* rhombohedral Mg2Mn3STe4 (R3m): SevenNet-l3i5 (machine-learned potential) (remark: not the ground state) elastic constant C44 11.53 GPa, Voigt-Reuss-Hill Poisson ratio ν_VRH 0.347, vL (polycrystal) 3.729 km/s, polycrystalline shear wave velocity 1.803 km/s, θD from elastic constants 192.8 K
* monoclinic In3Se2S2 (C2/m): DFT-HSE06 DOS within ~0.4 eV of EF 0.179 states/eV per atom
* tetragonal Ni2AgMo (I-4m2): DFT-HSE06 softest optical mode frequency at q = 0 (negative if unstable) 141.9 cm^-1
* LaScAl2 (P4/mmm): WC DOS within ~0.2 eV of EF 0.578 states/eV per atom, average Fermi velocity 3.824 10⁵ m/s, orientationally averaged unscreened plasma frequency 3.664 eV, intraband plasma frequency ωp (E ∥ ab) 3.840 eV, c-axis Drude plasma frequency 3.285 eV, ⟨ρλ⟩ (orientational average) 18.63 10⁻¹⁶ Ω m²
* monoclinic HfSe3 (P2_1/m), shear strain of +0.75% between the [100] and [010] directions: rVV10 (remark: doubtful: the smearing may have much effect on the result; without LO-TO splitting) maximum zone-center phonon frequency (no LO-TO splitting) 259 cm^-1; vs expt.: unstrained HfSe3 (P21/m): highest zone-centre phonon 296 cm⁻¹ (Ag diatomic Se-Se stretch, Raman)
* monoclinic Ti2K2O5 (C2/m): DFT-HSE06 (remark: doubtful: it includes the strain energy of another functional's geometry) heat of formation -2.79 eV/atom
* half-Heusler PbAuSc: DFT-HSE06 (remark: doubtful: it includes the strain energy of another functional's geometry) heat of formation -0.65 eV/atom
* cubic IrRh3 (Pm-3m), +1.5% axial strain in the [001] direction: PET-OMat-S (machine-learned potential) ΔE vs. the undeformed cell 3.091 meV atom⁻¹, uniaxial tensile stress (negative in compression) 4.675 GPa
* rhombohedral AlIn3Mg2O8 (R-3m): evGW0@PBEsol computed minimum vertical band gap 4.089 eV
* cubic CuPtMo6 (Pm-3): BEEF-vdW V/N 15.4 Å³ per atom
* rutile IrO2: PET-MAD-S 1.6 (machine-learned potential) (remark: without LO-TO splitting) maximum zone-center phonon frequency (no LO-TO splitting) 761 cm^-1; vs expt.: highest zone-centre phonon 752 cm⁻¹ (rutile, Raman scattering)
* hexagonal Al3Ni2Sr (P6/mmm): DFT-HSE06 heat of formation -0.42 eV/atom
* B2NP (P-4m2), +1% biaxial strain in the (001) plane: WC ΔE vs. the undeformed cell 2.632 meV atom⁻¹, average of the two in-plane principal stresses (tension taken as positive) 4.811 GPa
* orthorhombic Ni3MnCo4B4 (Amm2): DFT-HSE06 total magnetic moment per atom 0.84 Bohr magnetons per atom
* MoWSeS3 (Cm): rVV10 V/N 19.3 Å³ per atom
* tetragonal Rh2TiHf3 (P4mm), -0.75% (001) biaxial strain: DFT-r2SCAN softest optical mode frequency at q = 0 (negative if unstable) 64.94 cm^-1
* SnSbAs2 (Cm): DFT-PBEsol unit-cell edge length a 7.224 Å, b lattice parameter 4.055 Å, c 7.146 Å, crystal density 6.695 g/cm3, mean nearest-neighbour distance 2.712 Å, conventional unit-cell parameter β 112.4 °
* C5P4 (R3c): r2SCAN+D3(BJ) CBM effective mass 2.38 m0
* monoclinic Sn2Si3C3 (Pm), -0.5% (100) biaxial strain: PET-MAD-S 1.6 (machine-learned potential) ΔE vs. the undeformed cell 0.848 meV atom⁻¹, average of the two in-plane principal stresses (tension taken as positive) -1.082 GPa
* monoclinic NiCoV10 (C2/m): DFT-PBEsol bulk modulus B 212 GPa
* triclinic PbB2ZrS3O3 (P1): DFT-PBEsol (remark: without LO-TO splitting) maximum zone-center phonon frequency (no LO-TO splitting) 1248 cm^-1
* monoclinic Bi2MgS6 (C2/m): MS0 computed minimum vertical band gap 1.037 eV
* CoCuSn4 (P4/mmm): HSE03 (remark: without LO-TO splitting) maximum zone-center phonon frequency (no LO-TO splitting) 186 cm^-1
* orthorhombic In2ScYN4 (Pmm2), -1% axial strain in the [001] direction: DFT-HSE06 computed band gap 2.54 eV